Computed values

crystal  space group  system  method  remark  result  experimental value
NbWMo5  Fmm2  uniaxial ε_[001] = +1.6%, ε⊥ = 0  DFT-PBE  -  calculated band gap 0.00 eV  -
In3NAs2  Imm2  +3% biaxial strain in the (001) plane  WC  -  volume 24.1 Å³/atom  -
Na6BiSbO8  P2  -4.5% biaxial strain in the (100) plane, other dimensions held  DFT-PBEsol  doubtful  hole mass (harmonic mean over directions) 4.118 m_e  -
Fe7PtPd6  P4/mmm  -  DFT-PBE  -  magnetic moment 1.63 μB/atom  -
SnMgO2  P4/nmm  -  rev-vdW-DF2  -  electron effective mass 0.48 m_e  -
Al3PAs2  P3m1  fixed Ga3PAs2 cell  DFT-PBEsol  -  calculated smallest direct gap 2.174 eV  -
LaCu2  P6/mmm  -  DFT-PBE  -  formation energy -0.22 eV/atom  -
WSSe  -  2D slab  revPBE  doubtful  electron affinity 3.33 eV  -
CoZnO3  R-3  -0.5% uniaxial strain along [0001]  DFT-PBEsol  -  mean transverse strain 0.138 %  -
PtAgAu2  P2/m  -  DFT-PBE  -  density of states within about 0.4 eV of the Fermi level 0.379 states/eV per atom  -
Co5C8  F-43m  -  DFT (LDA)  -  magnetic moment 0.00 μB/atom  -
GaAl5P3As3  P3m1  -  r²SCAN+rVV10  -  hole mass (harmonic mean over directions) 0.321 m_e  -
B2 WMo  -  -  SevenNet-0 (machine-learned potential)  -  volume 16.1 Å³/atom  -
In4TeSeS2  P3m1  -  DFT (LDA)  -  volume 27.6 Å³/atom  -
LiPbAlAs2  Pmmm  -  DFT (LDA)  -  volume 24.3 Å³/atom  -
Ag2ZnO4  I4_1/amd  -  MACE-MPA-0 (machine-learned potential)  without LO-TO splitting  highest zone-center phonon 591 cm-1  -
La3Pt3Bi4  I-43d  -  DFT-PBEsol  -  formation energy -0.92 eV/atom  -
Zr3Ti3C4  P3m1  -  DFT (LDA)  doubtful  density of states within about 0.2 eV of the Fermi level 0.254 states/eV per atom  -
NiMo  P-6m2  -  rev-vdW-DF2  -  volume 13.3 Å³/atom  -
TiSiC2  P3m1  -  GW (G0W0 from PBE)  -  calculated band gap 1.62 eV  -
TaPtTe4  C2/m  -  rev-vdW-DF2  -  formation energy -0.19 eV/atom  -
CuAsH4  Cmmm  -  DFT (LDA)  -  formation energy 0.31 eV/atom  -
ZrTiN2  P4/mmm  +1% strain applied along the [001] axis  DFT-PBE  -  volume 11.0 Å³/atom  -
Ca2PbO4  Pbam  -  PBE0@PBE  -  calculated band gap 3.42 eV  band gap = 2.94 eV (orthorhombic, powder)
InAl2GaSe6  -  2D slab  DFT-PBE  doubtful  ionization potential 5.77 eV  -
In2PAs  P-4m2  +1.5% equibiaxial strain in (001)  DFT-PBE  -  energy relative to the unstrained cell 2.505 meV/atom; mean in-plane stress, positive in tension 1.049 GPa  -
ZrTiS4  P-4m2  -  HSE03  -  calculated smallest direct gap 0.960 eV  -
SnSi3O8  P3m1  -  SevenNet-0 (machine-learned potential)  -  volume 19.8 Å³/atom  -
GeSc2Se2Te2  Imm2  -  DFT-PBE  doubtful: the gap is so narrow that the bands may be inverted  electron effective mass 0.45 m_e  -
CaF2-type NiSi2  -  +1.5% equibiaxial strain in (001)  DFT (LDA)  -  lowest optical phonon at the zone centre (negative if imaginary) 305.1 cm⁻¹  -
rutile-type ZrO2  P4_2/mnm  -  MACE-MPA-0 (machine-learned potential)  -  shear modulus (Hill average) 86.14 GPa; Young's modulus (Hill average) 225.4 GPa; elastic constant C11 237.6 GPa; elastic constant C12 165.6 GPa; elastic constant C13 144.7 GPa; elastic constant C33 418.1 GPa  ZrO2 (monoclinic, P21/c): shear modulus = 96.3 GPa (polycrystal, 298 K); ZrO2 (phase not stated): Young's modulus = 200 GPa (structural ceramic)
La2ScAlO6  P21/c  -  DFT-PBEsol  -  electron effective mass 2.34 m_e  -